Simulation summary

With DFT-r2SCAN, we obtain for Cs3Pd2RbSe4 (space group C2, #5) a density of 5.260 g/cm³, a mean distance to the nearest neighbour of 2.945 Å, a lattice constant a of 8.749 Å, a lattice constant b of 10.59 Å, a lattice constant c of 7.692 Å and a β of the conventional cell of 116.2 °.
Calculations on CuScSn (space group P6_3mc, #186) with DFT-r2SCAN yield a density of 6.593 g/cm³, a mean distance to the nearest neighbour of 2.675 Å, a lattice constant a of 4.379 Å, a lattice constant c of 6.893 Å and a mean distance from the Cu site to its 7 nearest neighbours of 2.703 Å. In the lab, CuScSn (P63mc) shows a = 4.388, c = 6.83 Å (powder and single-crystal XRD).
Calculations on Au4InSn3 (space group Pmm2, #25) with DFT-r2SCAN yield a density of 11.52 g/cm³, a mean distance to the nearest neighbour of 2.832 Å, a lattice constant b of 5.636 Å and a mean distance from the In site to its 6 nearest neighbours of 2.858 Å.
Calculations on Cu3Li (space group Pm-3m, #221) with DFT-r2SCAN yield a density of 7.117 g/cm³, a mean distance to the nearest neighbour of 2.535 Å, a lattice constant a of 3.586 Å and a mean distance from the Li site to its 12 nearest neighbours of 2.535 Å.
Calculations on PtPd (space group I41/amd) with DFT-r2SCAN yield a density of 16.63 g/cm³, a mean distance to the nearest neighbour of 2.766 Å, a lattice constant a of 3.936 Å, a lattice constant c of 7.776 Å and a shortest distance from Pt to another atom of 2.766 Å.
Calculations on B2BaBi2S8Sr (space group Cm, #8) with DFT-r2SCAN yield a density of 4.430 g/cm³, a mean distance to the nearest neighbour of 2.197 Å, a lattice constant a of 14.82 Å, a lattice constant b of 6.235 Å, a lattice constant c of 7.630 Å and a β of the conventional cell of 101.6 °.
With DFT-r2SCAN, we obtain for Y2AgAl7 (space group P-4m2) a density of 4.011 g/cm³, a mean distance to the nearest neighbour of 2.673 Å, a lattice constant a of 4.184 Å, a lattice constant c of 11.22 Å and a mean distance from the Y site to its 16 nearest neighbours of 3.353 Å.
With DFT-r2SCAN, we obtain for half-Heusler CuMgSb (space group F-43m, #216) a density of 5.882 g/cm³, a mean distance to the nearest neighbour of 2.679 Å, a lattice constant a of 6.186 Å and a mean distance from the Mg site to its 4 nearest neighbours of 2.679 Å. As measured, it has a = 6.15 Å.
Calculations on As2Se5Sn (space group P1, #1) with rVV10 yield a density of 4.472 g/cm³, a mean distance to the nearest neighbour of 2.493 Å, a lattice constant a of 6.373 Å, a lattice constant b of 6.715 Å, a lattice constant c of 6.988 Å and a mean distance from the As site to its 3 nearest neighbours of 2.485 Å.
With DFT-r2SCAN, we obtain for Li2O3Pb (space group C2/c, #15) a density of 5.920 g/cm³, a mean distance to the nearest neighbour of 1.945 Å, a lattice constant a of 10.11 Å, a lattice constant b of 5.859 Å, a β of the conventional cell of 124.1 ° and a mean distance from the Pb site to its 3 nearest neighbours of 2.099 Å. Experimentally, it has a = 5.45, b = 9.26, c = 5.48 Å (on the paper's own axes).
Calculations on H4PdPtRb4 (space group Cmmm, #65) with DFT-r2SCAN yield a density of 4.586 g/cm³, a mean distance to the nearest neighbour of 2.190 Å, a lattice constant a of 6.082 Å, a lattice constant b of 12.67 Å, a lattice constant c of 6.083 Å and a mean distance from the Rb site to its 5 nearest neighbours of 3.024 Å.
With DFT-HSE06, we obtain for BrCl3I2Rb2Sn (space group Fmm2, #42) a density of 3.628 g/cm³, a mean distance to the nearest neighbour of 2.873 Å, a lattice constant a of 10.92 Å, a lattice constant b of 10.96 Å, a lattice constant c of 11.16 Å and a mean distance from Rb to its 12 nearest neighbours of 3.901 Å.